Calculated properties

## periclase (MgO), neutral He interstitial defect (He(i)), 32-site supercell
SCAN results
computed largest gap near EF: 5.937 eV
computed energy of the lowest unoccupied state relative to the highest occupied state: 5.937 eV
observed: undoped MgO (rock-salt, Fm-3m): band gap = 7.8 eV (approximate)

## zinc-blende GaP in F-43m, (110) face, film thickness 11.7 Å
DFT-PBE results
ionization potential (IP): 5.33 eV
observed: ionisation energy = 6.01 eV ((110) face)

## ordered Ge1.5Si1.5N4 in R-3m, Sb substituting for Si (Sb(Si)), 1 of 6 replaced
PET-OMAD-S (machine-learned potential) results
energy of substitution: 5.25 eV

## α-Ta2C, (10-10) face, film thickness 5.4 Å
PET-OMat-S (machine-learned potential) results
surface energy γ: 3.15 J/m^2

## AlCu in P4/mmm
EAM (force field) results
cell volume per atom: 14.4 Å3/atom
observed: AlCu (C2/m): volume = 14.03 Å³/atom (diffraction)

## In2Ga2P3Bi in Cm, (010) face, film thickness 8.2 Å
DFT-PBEsol results
surface energy γ: 0.48 J/m^2

## MgCd2Te3 in P3m1, (11-20) surface, 4.7 Å film
DFT (LDA) results
ionization potential (IP): 5.81 eV

## SrAg2Ge2 in I4/mmm
WC results
N(E) within ~0.4 eV of EF: 0.327 states/eV per atom

## FePd3Cu3Al in P-4m2, Ga substituting for Cu (Ga(Cu)) (next to 4 Al, 4 Cu and 4 Pd), 16.7% Ga substitution
DFT-PBE results
N(E) within ~0.4 eV of EF: 0.614 states/eV per atom
spin polarization around the Fermi energy: -51.81 %
M_tot per cell: 6.833 μB
highest spin moment of any atom: 2.990 μB

## Ga2AlAsSb2 in Imm2, (010) face, film thickness 6.4 Å
PET-MAD-S 1.6+D3(BJ) (machine-learned potential) results
surface energy γ: 0.77 J/m^2

## ordered Ta0.5Nb0.5Fe2Al in R-3m, (11-20) face, film thickness 6.3 Å
MACE-MPA-0 (machine-learned potential) results
surface energy γ: 2.18 J/m^2

## rhombohedral BaTiO3
DFT-HSE06 results
computed largest gap near EF: 3.739 eV
computed energy of the lowest unoccupied state relative to the highest occupied state: 3.739 eV
observed: BaTiO3 (perovskite): band gap = 3.2 eV (approximate, undoped)

## epsilon-InSe in P-6m2, sheet, 3 layers
HSE06@PBE results
computed min. direct gap: 1.381 eV
observed: InSe (P-6m2): optical gap = 2.84 eV (film, 1 layer, 300 K, photoluminescence)

## SrPbNiWO6 in F-43m
DFT-r2SCAN results
remark: doubtful
electron effective mass: 0.84 m_0

## BaSrTiSnO6 in Pmmm
DFT-PBE results
heat of formation: -2.64 eV/atom

## Cd6Hg2SeSTe6 in R3m
PET-MAD-S 1.6 (machine-learned potential) results
elastic stiffness coefficient c44: 10.95 GPa
Γ-point frequency of the computational cell's topmost phonon branch: 231.9 1/cm
E_mix (ref. Cd3HgSeTe3 and Cd3HgSTe3, both R3m): 0.834 meV per atom
νH: 0.353
polycrystalline longitudinal sound velocity: 3.082 km s⁻¹
transverse wave speed cT in a polycrystalline solid: 1.470 km s⁻¹